DFT results

r²SCAN+D4 run on B2 RuSc in Pm-3m finished: lattice constant a = 3.185 Å; vs measured: a = 3.203 Å (experimental lattice constant quoted from earlier work)
revPBE+D3 run on orthorhombic BeSiN2 finished: lattice constant a = 4.944 Å, lattice constant b = 5.704 Å, lattice constant c = 4.645 Å; vs measured: a = 4.977, b = 5.747, c = 4.674 Å (diffraction, on the paper's own axes)
r²SCAN-L run on rocksalt TiC in Fm-3m finished: lattice constant a = 4.328 Å; vs measured: a = 4.324 Å (powder, X-ray diffraction)
PBE0 run on phenacite (Be2SiO4) finished: lattice constant a = 12.456 Å, lattice constant c = 8.234 Å; vs measured: a = 12.47, c = 8.25 Å (diffraction)
vdW-DF-cx run on InZr2C MAX phase in P6_3/mmc finished: lattice constant a = 3.336 Å, lattice constant c = 14.945 Å; vs measured: a = 3.349 Å (powder, X-ray diffraction)
revPBE run on Ga3Fe in P4_2/mnm finished: lattice constant a = 6.305 Å, lattice constant c = 6.620 Å; vs measured: a = 6.267, c = 6.56 Å (tetragonal, powder XRD)
BLYP run on hexagonal La2O3 finished: lattice constant a = 3.976 Å, lattice constant c = 6.332 Å; vs measured: a = 3.945, c = 6.151 Å (hexagonal)
PBE+D3 run on Heusler SnNbNi2 finished: lattice constant a = 6.129 Å; vs measured: a = 6.16 Å (experimental value quoted from Boff 1996)
rVV10 run on pretulite (ScPO4) finished: lattice constant a = 6.638 Å, lattice constant c = 5.862 Å; vs measured: a = 6.574, c = 5.791 Å (diffraction)
r²SCAN0 run on Ag2Lu in I4/mmm finished: lattice constant a = 3.635 Å, lattice constant c = 9.172 Å; vs measured: a = 3.628, c = 9.113 Å (MoSi2 type)
PBEsol run on Heusler AlHfNi2 finished: lattice constant a = 6.023 Å; vs measured: a = 6.08 Å
vdW-DF2 run on hexagonal MgB2 finished: lattice constant a = 3.085 Å, lattice constant c = 3.547 Å; vs measured: a = 3.082, c = 3.522 Å (300 K, powder X-ray diffraction)